At the HSE06 level, CsClF in I4/mmm shows a theoretical bandgap of 4.8 eV. According to AM05, Pt4Cu3Al in I4/mmm (biaxially strained by -1% in the (001) plane) has a theoretical bandgap of 0.0 eV. According to optB88-vdW, Ag2CeN2 in P-3m1 has a theoretical bandgap of 0.0 eV. At the HSE06 level, CdHg3Zn3Te7 in R3m (+2.4% biaxial strain in the (0001) plane) shows a theoretical bandgap of 0.7 eV. According to LAK, BaSrAgBi in F-43m (+2% equibiaxial strain in (111), other strain components zero) has a theoretical bandgap of 0.2 eV. At the HSE06 level, ZrPdCuIn in F-43m (on the lattice of TiPdCuIn) shows a theoretical bandgap of 0.0 eV. According to r2SCAN, Nb2SSeTe2 in P3m1 (+1% equibiaxial strain in (0001), other strain components zero) has a theoretical bandgap of 0.0 eV. Measurements on N2 (Pa-3) find an optical gap of 8.5 eV (film, 6 K, VUV absorption). According to BEEF-vdW, elemental nitrogen in C2/c (under 4 GPa pressure) has a theoretical bandgap of 6.9 eV. At the PBEsol+SOC level, MoNi7 in P-6m2 shows a theoretical bandgap of 0.0 eV. At the SCAN level, ordered Mg0.25Hg0.75Se in Pc shows a theoretical bandgap of 0.0 eV. At the HSE06 level, PbGe3SSe3 in Cm (ε_[010] = -0.75%, uniaxial) shows a theoretical bandgap of 0.8 eV. According to v2-sregTM, Ti4ZrC2Se in P-6m2 has a theoretical bandgap of 0.0 eV. According to AM05, CuGeF4 in C2/c has a theoretical bandgap of 0.0 eV. Experimentally, CdSiO3 (P21/c) has a band gap of 5.1 eV (powder, 10 K, synchrotron UV-VUV luminescence excitation edge). At the B1WC level, cadmium metasilicate in R-3 shows a theoretical bandgap of 3.9 eV. According to OFR2, TiOsFeAl in F-43m (biaxially strained by +3.6% in the (001) plane) has a theoretical bandgap of 0.0 eV. According to HSE06, In3GaSb4 in I-42m (+1% uniaxial strain along [110]) has a theoretical bandgap of 0.3 eV. At the HSE06 level, MgCd4Zn3S8 in P3m1 (ε_[0001] = -0.8%, uniaxial) shows a theoretical bandgap of 2.4 eV. According to PBEsol, Hf3Te in I-4 has a theoretical bandgap of 0.0 eV. At the PBEsol level, MgTiFe4 in F-43m (ε_[111] = +0.5%, uniaxial) (remark: doubtful) shows a theoretical bandgap of 0.0 eV. According to HSE12s, Pt2AgAuGa4 in Pm has a theoretical bandgap of 0.0 eV. At the HSE06 level, LiNaBi2S4 in P2/m (on the lattice of LiNaBi2Se4) shows a theoretical bandgap of 2.0 eV. At the r2SCAN level, HgGe2SnSe4 in Cmmm shows a theoretical bandgap of 0.0 eV. At the r2SCAN level, Pb2Ca2Sb2Se in I4/mmm shows a theoretical bandgap of 0.4 eV. At the HSE06 level, Na9AsTe3 in Pm-3m shows a theoretical bandgap of 1.3 eV. According to HISS, C8H9NTe in P-1 has a theoretical bandgap of 2.8 eV. At the GW (G0W0 from HSE06) level, C4H9PO4Se in Pc shows a theoretical bandgap of 6.9 eV. In experiments on C24H16 (P21), the optical gap is 2.21 eV (film, UV-vis absorption onset). At the HSE06+D3(BJ) level, C24H16 in P21 shows a theoretical bandgap of 1.6 eV. At the PBEsol+DMFT level, CaNiO2 in P4/mmm shows a theoretical bandgap of 3.9 eV. At the HSE06 level, PbCd2STe2 in Imm2 (biaxially strained by +1.5% in the (001) plane) shows a theoretical bandgap of 1.6 eV. According to HISS, Hf2Ni2Au in P4/mbm has a theoretical bandgap of 0.0 eV. At the HSE06 level, rambergite (manganous sulfide) (remark: not the ground state; doubtful) shows a theoretical bandgap of 1.9 eV. At the LDA level, WMoAuAl5 in Pmm2 shows a theoretical bandgap of 0.0 eV.